rVV10 run on C11H20P2O3 [P1] finished: volume = 9.5 A^3/atom
CHGNet 0.3.0 (machine-learned potential) run on TaFe2MgO6 [R3] (remark: not the ground state) finished: lowest ω_opt(Γ) (< 0 if imaginary) = 100.4 cm⁻¹
DFT (PBEsol) run on trititanium aluminide [Pm-3n] finished: ΔEf = -0.23 eV atom⁻¹ [lab value: Ti3Al (P63/mmc): formation enthalpy -100 kJ/mol]
GLLB-SC run on Zr2N2O [I4/mmm], +1% biaxial strain in the (100) plane (remark: doubtful) finished: hole conductivity effective mass (directional harmonic mean) = 0.880 m_0
SevenNet-0 (machine-learned potential) run on HfSi6C3Ge4 [Cm] finished: ΔEf = 0.02 eV atom⁻¹
WC run on NbCo4Ti5 [P4/mmm] finished: net magnetization = 0.28 μB/atom
SevenNet-0 (machine-learned potential) run on In3MgCa3Sr [R3m], R3m order with 25% unlike pairs finished: total energy with respect to the R3m configuration with 50% unlike-atom pairs = 2.869 meV per atom
DFT (PBEsol) run on NiZrGe [P4/nmm], at 15 GPa finished: electronic DOS in a window of about ±0.2 eV centered on the Fermi energy = 0.483 states/eV per atom
DFT (r2SCAN) run on LiNbO3-type MgTiO3 [R3c], +1.5% uniaxial strain along [1-100] (remark: doubtful) finished: CBM effective mass = 1.92 m_0
DFT (PBEsol) run on CsIBr [C2/m], C2/m order with 100% unlike pairs finished: ΔEf = -1.36 eV atom⁻¹
CHGNet 0.3.0+D3(BJ) (machine-learned potential) run on C6H16ClN [P31c] (remark: without LO-TO splitting) finished: highest optical phonon frequency at Γ = 2961 cm⁻¹
rVV10 run on MoNbTi2Se8 [Cm], +1% biaxial strain in the (100) plane finished: volume = 22.8 A^3/atom
hybrid DFT (HSE06) run on CdAu5 [P-62m] finished: electronic DOS in a window of about ±0.2 eV centered on the Fermi energy = 0.233 states/eV per atom
DFT (r2SCAN) run on LuBaO6I [P312] finished: ΔEf = -2.17 eV atom⁻¹
PBEsol+SOC run on iron monoaluminide [R-3m] (remark: not the ground state) finished: net magnetization = 0.98 μB/atom
MACE-MPA-0 (machine-learned potential) run on cesium niobate [R3m] finished: volume = 16.0 A^3/atom [lab value: CsNbO3 (P21/c): volume 18.67 Å³/atom (diffraction)]